Crystal & Symmetry & Case & Functional & Result & observed \\
\hline
cubic La₂ScGaO₆ & Fm3̄m & at 5 GPa & DFT (PBEsol) & unit-cell edge length a 7.819 Å; density 6.787 g/cc; average nearest-neighbor distance ⟨d_NN⟩ 2.091 Å; smallest first-neighbour distance of lanthanum 2.765 Å; longest center-to-vertex distance in the La coordination polyhedron 2.765 Å; volumetric strain -2.535 % & - \\
Zn2SSe & P3m1 & -3.6% biaxial strain in the (0001) plane & DFT (PBEsol) & unit-cell edge length a 3.742 Å; length of lattice vector c 19.53 Å; density 5.084 g/cc; average nearest-neighbor distance ⟨d_NN⟩ 2.319 Å; smallest first-neighbour distance of selenium 2.374 Å; longest center-to-vertex distance in the Se coordination polyhedron 2.428 Å & - \\
orthorhombic Eu₂SrNi₆As₆ & Immm & - & PBE+U & unit-cell edge length a 4.149 Å; b lattice parameter 10.25 Å; length of lattice vector c 12.46 Å & - \\
SiWO5 & I4mm & - & DFT (PBE) & unit-cell edge length a 4.952 Å; length of lattice vector c 8.609 Å; density 4.592 g/cc; average nearest-neighbor distance ⟨d_NN⟩ 1.728 Å; smallest first-neighbour distance of silicon 1.699 Å; longest center-to-vertex distance in the Si coordination polyhedron 1.721 Å & - \\
tetragonal Na₂La₂Ti₃O₁₀ & I4/mmm & +3% biaxial strain parallel to (001) & DFT (PBEsol) & unit-cell edge length a 3.944 Å; length of lattice vector c 27.75 Å; density 4.827 g/cc; average nearest-neighbor distance ⟨d_NN⟩ 2.011 Å; smallest first-neighbour distance of oxygen 1.735 Å; longest center-to-vertex distance in the O coordination polyhedron 2.007 Å & unstrained Na2La2Ti3O10 (I4/mmm): a = 3.836, c = 28.538 Å (powder XRD) \\
trigonal Ag₂CoAl & P3m1 & at 2.5 GPa & r2SCAN meta-GGA & unit-cell edge length a 2.803 Å; length of lattice vector c 8.663 Å; density 8.496 g/cc; average nearest-neighbor distance ⟨d_NN⟩ 2.583 Å; mean bond length between the Co site and its 12 nearest neighbours 2.688 Å & - \\
tetragonal SnP & - & -1% biaxial strain parallel to (001) & DFT (PBE) & unit-cell edge length a 3.829 Å; length of lattice vector c 6.132 Å; density 5.529 g/cc; average nearest-neighbor distance ⟨d_NN⟩ 2.633 Å; smallest first-neighbour distance of phosphorus 2.633 Å; longest center-to-vertex distance in the P coordination polyhedron 2.742 Å & SnP (GeP type, tetragonal, I4mm): a = 3.831, c = 5.963 Å (high-pressure phase quenched to ambient, powder X-ray diffraction), density 5.68 g/cm³ (high-pressure phase quenched to ambient, powder X-ray diffraction) \\
trigonal MnFe₂Ni₉ & P3̄m1 & - & DFT (PBEsol) & unit-cell edge length a 4.943 Å; length of lattice vector c 6.057 Å; density 9.003 g/cc; average nearest-neighbor distance ⟨d_NN⟩ 2.462 Å; smallest first-neighbour distance of nickel 2.458 Å; longest center-to-vertex distance in the Ni coordination polyhedron 2.486 Å & - \\
trigonal TiNb₃Al₂C₂ & P3m1 & -1.2% biaxial strain parallel to (0001) & DFT (PBEsol) & unit-cell edge length a 3.032 Å; length of lattice vector c 13.96 Å; density 6.043 g/cc; average nearest-neighbor distance ⟨d_NN⟩ 2.314 Å; smallest first-neighbour distance of niobium 2.152 Å; longest center-to-vertex distance in the Nb coordination polyhedron 2.166 Å & - \\
In6GaP5As2 & I4mm & - & r2SCAN meta-GGA & unit-cell edge length a 3.865 Å; length of lattice vector c 39.68 Å; density 5.959 g/cc; average nearest-neighbor distance ⟨d_NN⟩ 2.640 Å & - \\
trigonal InGaP₂ & P3m1 & -2.4% biaxial strain parallel to (0001) & DFT (PBEsol) & unit-cell edge length a 3.890 Å; length of lattice vector c 6.671 Å; density 4.682 g/cc; average nearest-neighbor distance ⟨d_NN⟩ 2.383 Å; smallest first-neighbour distance of phosphorus 2.346 Å; longest center-to-vertex distance in the P coordination polyhedron 2.534 Å & - \\
trigonal Ru₂Ir₅Co₅ & P3m1 & - & DFT (PBEsol) & unit-cell edge length a 2.657 Å; length of lattice vector c 24.72 Å; density 16.02 g/cc; average nearest-neighbor distance ⟨d_NN⟩ 2.526 Å; smallest first-neighbour distance of iridium 2.550 Å; longest center-to-vertex distance in the Ir coordination polyhedron 2.718 Å & - \\
Zr3MoN4 & Cmmm & +1.5% uniaxial strain along [010] & DFT (PBEsol) & unit-cell edge length a 6.284 Å; b lattice parameter 9.108 Å; length of lattice vector c 3.185 Å; density 7.756 g/cc; average nearest-neighbor distance ⟨d_NN⟩ 2.237 Å; smallest first-neighbour distance of nitrogen 2.237 Å & - \\
orthorhombic Ru₂ClBr₅ & Amm2 & - & PBE+D3(BJ) & unit-cell edge length a 5.794 Å; b lattice parameter 11.09 Å; length of lattice vector c 6.322 Å; density 5.209 g/cc; average nearest-neighbor distance ⟨d_NN⟩ 2.449 Å; smallest first-neighbour distance of bromine 2.486 Å & - \\
rhombohedral Si₂GeSn & R3m & -1.5% uniaxial deformation along [112̄0] & DFT (PBE) & unit-cell edge length a 4.108 Å; length of lattice vector c 20.38 Å; density 4.180 g/cc; average nearest-neighbor distance ⟨d_NN⟩ 2.466 Å; smallest first-neighbour distance of germanium 2.413 Å; longest center-to-vertex distance in the Ge coordination polyhedron 2.587 Å & - \\
LaLuO3 & C2/m & -0.75% uniaxial strain along [010] & DFT (PBE) & unit-cell edge length a 13.49 Å; b lattice parameter 3.812 Å; length of lattice vector c 6.465 Å; density 8.114 g/cc; average nearest-neighbor distance ⟨d_NN⟩ 2.257 Å; smallest first-neighbour distance of lutetium 2.103 Å & - \\
orthorhombic InGaAlSb₃ & Imm2 & +0.5% uniaxial deformation along [001] & DFT (PBEsol) & unit-cell edge length a 4.427 Å; b lattice parameter 4.434 Å; length of lattice vector c 18.79 Å; density 5.193 g/cc; average nearest-neighbor distance ⟨d_NN⟩ 2.691 Å; smallest first-neighbour distance of gallium 2.665 Å & - \\
monoclinic Cu₃Al₅ & Pm & -3.6% biaxial strain parallel to (001) & DFT (PBE) & unit-cell edge length a 4.415 Å; b lattice parameter 2.693 Å; length of lattice vector c 9.754 Å; density 4.777 g/cc; average nearest-neighbor distance ⟨d_NN⟩ 2.589 Å; smallest first-neighbour distance of aluminum 2.582 Å & - \\
trigonal PdNiAu₂Sn₄ & P3̄m1 & +1.2% biaxial strain parallel to (0001) & DFT (PBEsol) & unit-cell edge length a 4.178 Å; length of lattice vector c 10.72 Å; density 10.59 g/cc; average nearest-neighbor distance ⟨d_NN⟩ 2.661 Å; smallest first-neighbour distance of tin 2.653 Å; longest center-to-vertex distance in the Sn coordination polyhedron 2.831 Å & - \\
LuNbO4 & P-4m2 & at 10 GPa & r2SCAN meta-GGA & unit-cell edge length a 3.509 Å; length of lattice vector c 5.212 Å; density 8.589 g/cc; average nearest-neighbor distance ⟨d_NN⟩ 2.063 Å; smallest first-neighbour distance of oxygen 2.002 Å; longest center-to-vertex distance in the O coordination polyhedron 2.520 Å & - \\
hexagonal Na₂SeO & P6̄m2 & at 10 GPa & DFT (PBE) & unit-cell edge length a 4.030 Å; length of lattice vector c 8.955 Å; density 3.717 g/cc; average nearest-neighbor distance ⟨d_NN⟩ 2.270 Å; smallest first-neighbour distance of selenium 2.447 Å; longest center-to-vertex distance in the Se coordination polyhedron 2.735 Å & - \\
hexagonal NbO₂ & P6₃/mmc & - & PBE+D3(BJ) & unit-cell edge length a 2.962 Å; length of lattice vector c 9.746 Å; density 5.602 g/cc; average nearest-neighbor distance ⟨d_NN⟩ 2.075 Å & NbO2 (I41/a): density 5.9 g/cm³ (X-ray) \\
triclinic LiCoP₂O₇ & P1 & - & PBE+U & unit-cell edge length a 4.519 Å; b lattice parameter 5.218 Å; length of lattice vector c 5.225 Å & - \\
tetragonal Ni₁₁Ge₂Te₄ & P4mm & - & rVV10 & unit-cell edge length a 3.759 Å; length of lattice vector c 19.20 Å; density 7.963 g/cc; average nearest-neighbor distance ⟨d_NN⟩ 2.530 Å; smallest first-neighbour distance of tellurium 2.526 Å; longest center-to-vertex distance in the Te coordination polyhedron 2.661 Å & - \\